First-principles data

| Compound | Symmetry | Case | Method | Remark | Result | lab value |
|---|---|---|---|---|---|---|
| NaLiH2S2 | C2 | neutral Li-on-Na antisite defect, 24-site supercell | HISS | - | calculated largest energy gap near the Fermi level 5.050 eV; calculated HOMO-LUMO gap 5.050 eV | - |
| Mg4Pd5Au(110) surface | P4/mmm | 9.1 Å thick | DFT (r2SCAN) | doubtful | density of electronic states g(E) within roughly 0.2 eV on either side of the Fermi level 0.356 states/eV per atom | - |
| MnPdO4 | C2/m | two-dimensional crystal, 2 monolayers | r2SCAN+rVV10 | not the ground state; doubtful | mh* (harmonic average over directions) 2.708 m_e | - |
| gamma2-Mn5Al8 | R3m | Mg dopant on a Mn site (next to 6 Al and 6 Mn), 1 out of 10 | HISS | - | density of electronic states g(E) within roughly 0.4 eV on either side of the Fermi level 0.350 states/eV per atom; spin polarization near the Fermi level -24.73 %; maximum atom-resolved spin moment 3.896 μ_B | - |
| MgSn4ZnO6 | - | neutral Mg-on-Sn antisite defect (site 3 of 4) in a sheet, 36-site supercell | hybrid DFT (HSE06) | doubtful | electron affinity χ 2.34 eV | - |
| Zr6N5O | C2/m | - | DFT (r2SCAN) | - | atomic volume 12.1 A^3/atom | - |
| Ta2MoSe4Te2 | P3m1 | - | rev-vdW-DF2 | - | density of electronic states g(E) within roughly 0.4 eV on either side of the Fermi level 0.627 states/eV per atom | - |
| Ti5VGa6 | Immm | - | DFT (r2SCAN) | - | atomic volume 15.1 A^3/atom | - |
| MgHf2Ni4Al | P-3m1 | (11-20) surface, 10.3 Å film | DFT (PBEsol) | - | density of electronic states g(E) within roughly 0.2 eV on either side of the Fermi level 0.690 states/eV per atom | - |
| Sr4RuGaO8 | Cmmm | neutral Sr vacancy defect (site 2 of 2), 28-site supercell | r2SCAN+D3(BJ)-ATM | not the ground state | total spin magnetic moment of the cell 4 μ_B; maximum atom-resolved spin moment 1.323 μ_B | - |
| Ca2CdO3(001) surface | Immm | 5.0 Å thick | hybrid DFT (HSE06) | - | surface energy σ 1.67 J/m² | - |
| W2IrPt(110) surface | P4/mmm | 5.8 Å thick | DFT (PBEsol) | - | work function φ 4.82 eV | - |
| HfTi2Te6 | - | Al substituting for Ti in a sheet, 1 in 8 | DFT (r2SCAN) | - | a 6.726 Å; thickness between the outermost atoms 3.428 Å; average distance from the dopant site to its 6 nearest neighbors 2.810 Å; change in the in-plane area per atom 0.394 % | - |
| MgAg2SnS4 | P-42m | As dopant on a S site, 1 out of 16 | DFT (PBEsol) | doubtful: the moment doesn't fit the electron count, so bands are partly filled on this k-mesh | total spin magnetic moment of the cell 0.824 μ_B; maximum atom-resolved spin moment 0.206 μ_B | - |
| Ta4ReWMn2 | Pmm2 | - | DFT (PBEsol) | - | B0 267 GPa | - |
| ScTi2Ga4 | I4/mmm | - | hybrid DFT (HSE06) | - | density of electronic states g(E) within roughly 0.2 eV on either side of the Fermi level 0.496 states/eV per atom | - |
| Ta4VMo | I4/mmm | - | PBEsol+DMFT | - | largest lasting magnetic moment of any d shell in the paramagnetic regime 0.599 μ_B; largest instantaneous d-electron local moment 1.941 μ_B; mass enhancement factor 1.188 | - |
| BeZnTe2(010) surface | Cm | 6.2 Å thick | DFT (PBEsol) | - | ionization potential (IP) 5.32 eV | - |
| Ba5Zn4Ga | P4/mmm | (110) surface, 11.3 Å film | r2SCAN+SOC | doubtful: it includes the strain energy of another functional's geometry | surface energy σ 0.46 J/m² | - |
| LaPtPdIn | P-6m2 | Ag dopant on a Pt site, 1 out of 8 | HISS | - | density of electronic states g(E) within roughly 0.4 eV on either side of the Fermi level 0.390 states/eV per atom | - |
| MgAg2TiS4 | I-4 | Br substituting for S, 1 in 16 | DFT (r2SCAN) | - | calculated HOMO-LUMO gap 0.218 eV | - |
| Heusler Ni2CuSb | - | neutral Cu vacancy defect, 32-atom cell, μi = μi(pure element) | DFT (r2SCAN) | - | energy of formation 0.15 eV | - |
| CaRhBi2 | P4/nmm | - | r2SCAN+SOC | doubtful: it includes the strain energy of another functional's geometry | E_f -0.51 eV per atom | - |
| Pd2NiPt3Si4 | Amm2 | - | DFT (PBEsol) | - | density of electronic states g(E) within roughly 0.4 eV on either side of the Fermi level 0.181 states/eV per atom; G_VRH 47.73 GPa; Young's modulus (Voigt–Reuss–Hill average) 133.0 GPa; maximum phonon frequency at Γ (simulation cell) 432.1 1/cm; ΔH_mix relative to PdNi2Si2 (P4/mbm) and PdPt2Si2 (P4/mbm) 14.05 meV atom⁻¹; Poisson's ratio (Hill) 0.393 | - |
| strontium aluminate (SrAl2O4) | Ama2 | N dopant on an O site (site 1 of 3), 3.12% N doping | AM05 | - | total spin magnetic moment of the cell 1 μ_B; maximum atom-resolved spin moment 0.669 μ_B | - |
| chalcopyrite silver aluminum sulfide | - | - | DFT (r2SCAN) | - | B0 71 GPa | - |
| Ta2WMoO11 | R3m | two-dimensional crystal, layer number N = 1 | hybrid DFT (HSE06) | doubtful | mh* (harmonic average over directions) 1.484 m_e | - |
| AuCu4Ag2In2 | C2/m | - | PET-OMat-S (machine-learned potential) | - | elastic-constant Debye temperature TD 194.4 K | - |
| Ca2Ir2GaAl | C2/c | - | hybrid DFT (HSE06) | - | density of electronic states g(E) within roughly 0.4 eV on either side of the Fermi level 0.341 states/eV per atom | - |
| zirconium diselenide (ZrSe2) | P63mc | two-dimensional crystal, 4 monolayers | rev-vdW-DF2 | - | calculated direct band gap 0.832 eV | bulk ZrSe2 (P-3m1): smallest direct gap = 1.61 eV |
| Sr2Bi3 | C2/m | Ag dopant on a Bi site (9-fold site), 1 out of 15 | hybrid DFT (HSE06) | - | density of electronic states g(E) within roughly 0.4 eV on either side of the Fermi level 0.216 states/eV per atom | - |
| Ru8GeSi7 | P4/mmm | - | DFT (r2SCAN) | - | density of electronic states g(E) within roughly 0.4 eV on either side of the Fermi level 0.151 states/eV per atom | - |